Computed values

Task: estimate the r2SCAN+rVV10 result for the (11$\bar{2}$0) surface of rhombohedral ScSbTe$_{3}$ [R3m, No. 160].
Answer: surface formation energy 0.64 J/m^2

Q: What does r2SCAN give for the (100) surface of sulvanite (Cu$_{3}$VS$_{4}$)?
A: The surface formation energy is 0.57 J/m^2.

Task: estimate the r2SCAN result for the (10-11) surface of TlLa12Ag3Ge4S28 [P3] (remark: may be polar).
Answer: surface formation energy 0.61 J/m^2

Task: estimate the r2SCAN result for monoclinic Na$_{2}$Zn$_{2}$C$_{12}$O$_{12}$·2H$_{2}$O [P2$_{1}$/c, No. 14].
Answer: E$_{f}$ -1.04 eV per atom

Task: estimate the r2SCAN result for Sc4V23GaGe24 [C2].
Answer: compression modulus 141 GPa

Task: estimate the HSE06 result for monoclinic Ho$_{5}$V$_{2}$O$_{12}$ [C2/m, No. 12] (remark: 4f levels left out).
Answer: calculated electronic band gap 1.59 eV

Task: estimate the r2SCAN+rVV10 result for wurtzite boron phosphide [P6$_{3}$mc, No. 186].
Answer: E$_{f}$ -0.48 eV per atom
When BP (phase not stated) is measured, the formation enthalpy is -27.6 kcal/mol (298 K, crystalline, fluorine bomb calorimetry).

Q: What does DD-RSH-CAM with spin-orbit coupling give for triclinic RbSb$_{2}$Se$_{4}$ [P$\bar{1}$, No. 2]?
A: The calculated electronic band gap is 1.66 eV.

Task: estimate the r2SCANh result for cubic PbIn$_{7}$Ga$_{24}$N$_{32}$ [P$\bar{4}$3m, No. 215].
Answer: mass density 6.58 g/cm3 and ΔE vs. competing phases 102 meV per atom

Task: estimate the r2SCAN result for tetragonal Mn$_{4}$Co$_{3}$ [I4/mmm, No. 139].
Answer: net magnetic moment μ 0.00 μB/atom

Q: What does HSE06 give for La2Sn2O7 [Fd-3m]?
A: The minimum direct CB1–CB2 splitting near the CBM (HSE06, up to 5 eV) is 1.78 eV.

Q: What does r2SCAN+rVV10 give for monoclinic PbTeSe$_{3}$ [P2$_{1}$/c, No. 14]?
A: The net magnetic moment μ is 0.00 μB/atom.

Q: What does r2SCAN give for orthorhombic cesium tin iodide [Pnma, No. 62]?
A: The mean atomic volume is 45.5 Å³/atom.
Experiment gives it a volume of 43.59 Å³/atom (300 K, diffraction).

Q: What does r2SCAN+rVV10 give for ZrRh2Cu [Fm-3m] (no spin)?
A: The mass density is 10.05 g/cm3, the cohesive energy E$_{c}$ is 5.98 eV per atom and the density of states at the Fermi energy is 0.801 per eV per atom.

Q: What does r2SCAN give for monoclinic B$_{2}$C$_{18}$O$_{4}$F$_{12}$ [P2$_{1}$/c, No. 14]?
A: The E$_{f}$ is -1.09 eV per atom.

Q: What does r2SCAN give for orthorhombic Sc$_{5}$Hf$_{5}$Si$_{6}$ [Amm2, No. 38]?
A: The mass density is 7.02 g/cm3, the ΔE vs. competing phases is 52 meV per atom, the cohesive energy E$_{c}$ is 5.76 eV per atom and the density of states at the Fermi energy is 0.72 per eV per atom.

Q: What does r2SCAN+rVV10 give for triclinic Cs$_{2}$PbO$_{2}$ [P$\bar{1}$, No. 2]?
A: The minimum site-exchange energy of two unlike atoms is 0.96 eV.

Q: What does r2SCAN give for the (20-1) surface of Sr2Sc2O5 [C2/m] (remark: perhaps lowered by a distortion)?
A: The surface formation energy is 0.89 J/m^2.

Task: estimate the r2SCAN result for orthorhombic TmCoSi [Pnma, No. 62].
Answer: modulus of rigidity (G) 71 GPa and E 176 GPa

Q: What does a fit to the RPA's screening (on r2SCAN's bands) give for monoclinic As$_{2}$Se$_{2}$S [C2/m, No. 12]?
A: The range-separation parameter μ is 1.22 Å⁻¹.

Task: estimate the RPBE result for the (10$\bar{1}$) surface of monoclinic RuGe$_{2}$ [C2/m, No. 12].
Answer: vacuum work function 4.35 eV

Q: What does r2SCAN+rVV10 give for the (001) surface of tetragonal trizinc diantimonide [P4$_{2}$/nmc, No. 137]?
A: The vacuum work function is 4.42 eV.

Q: What does r2SCAN give for cubic In$_{4}$SnSe$_{4}$ [Pa$\bar{3}$, No. 205]?
A: The E$_{f}$ is -0.61 eV per atom.

Q: What does r2SCANh give for tetragonal Ga$_{16}$SbAs$_{11}$P$_{4}$ [I$\bar{4}$2m, No. 121]?
A: The E$_{f}$ is -0.47 eV per atom.